compound; symmetry; system; method; remark; mean atomic volume [Å³ per atom]; measured
B27 TiSi; -; +1% uniaxial strain along [010]; PBE+rVV10L; -; 14.9; -
TiSnO4; P-3m1; at 2 GPa; DFT-PBE; -; 26.4; -
GaB₂P₃; I4̄m2, tetragonal; -; DFT-PBEsol; -; 14.3; -
InAlO₃; R32, rhombohedral; -; DFT-PBEsol; -; 10.6; -
SiSe₂; Pa3̄, cubic; -; DFT-r2SCAN; -; 19.5; SiSe2 (Ibam): volume 28.25 Å³/atom (diffraction)
BaSrTi₂O₆; Cm, monoclinic; -1.5% uniaxial strain along [010]; DFT-PBEsol; -; 12.2; -
H₂NbBiO₆; R3̄, rhombohedral; -; DFT-PBEsol; -; 9.5; -
B2 PtAl; -; +1.5% biaxial strain in the (001) plane; PET-OMAD-S (machine-learned potential); -; 14.2; -
SnSi₇; Pm, monoclinic; -; GFN1-xTB (tight binding); -; 23.0; -
In₂TeS; Fmmm, orthorhombic; -; PET-MAD-S 1.6 (machine-learned potential); -; 30.0; -
Cd₂SSe; P4/mmm, tetragonal; -; DFT-PBEsol; -; 21.1; -
Ti₂W₂Cu; Cm, monoclinic; -; EAM (force field); doubtful: it relaxed to a cell whose proportions differ from the given one's by over 8%; 15.9; -
Hf₄Co₇Ge₆; Im3̄m, cubic; -; SevenNet-l3i5 (machine-learned potential); -; 14.2; -
Li₉Ge₄; P6₃/mmc, hexagonal; -; DFT-PBE; -; 15.9; Li9Ge4 (Cmcm): volume 16.61 Å³/atom (diffraction)
CoCu₇In₄; P3̄m1, trigonal; -; DFT-PBEsol; -; 14.2; -
RuFe2Ni; P4/mmm; at 20 GPa; DFT-PBE; -; 11.1; -
WSSe; R3m, rhombohedral; -; rev-vdW-DF2; -; 19.3; -
C40 TaSi₂; -; -1.5% uniaxial strain along [1-100]; PET-OMAD-S (machine-learned potential); -; 14.2; unstrained TaSi2 (P6422): volume 14.47 Å³/atom (diffraction)
HgZnSe₂; P3m1, trigonal; +1.2% uniaxial strain along [1-100]; PW91; -; 27.5; -
In₇GaZrSe₇; P3m1, trigonal; -; rev-vdW-DF2; -; 28.6; -
TiSi2O6; C2; +1.6% biaxial strain in the (001) plane; DFT-PBEsol; -; 15.2; -
HfZrSe4; Cmmm; -; DFT-r2SCAN; -; 26.3; -
YScGaN₃; C2/m, monoclinic; -; DFT-r2SCAN; -; 12.1; -
Pt₁₀GaAlP₂; Pmmm, orthorhombic; +1.5% uniaxial strain along [100]; SevenNet-0 (machine-learned potential); -; 15.4; -